In experiments on unstrained Pt (Fm-3m), the volume is 15.08 Å³/atom (diffraction). GFN1-xTB (tight binding) predicts that Pt (platinum) (-1.2% biaxial strain in the (111) plane) has a volume per atom of 17 A^3/atom. PBE gives spinel cobalt rhodium oxide (at 6 GPa) a volume per atom of 11 A^3/atom. PBEsol gives Sr2HfTiO6 (P4/mmm) (-1.5% biaxial strain in the (100) plane) a volume per atom of 13 A^3/atom. MACE-MPA-0 (machine-learned potential) predicts that CdHgZn2S4 (Cm) has a volume per atom of 23 A^3/atom.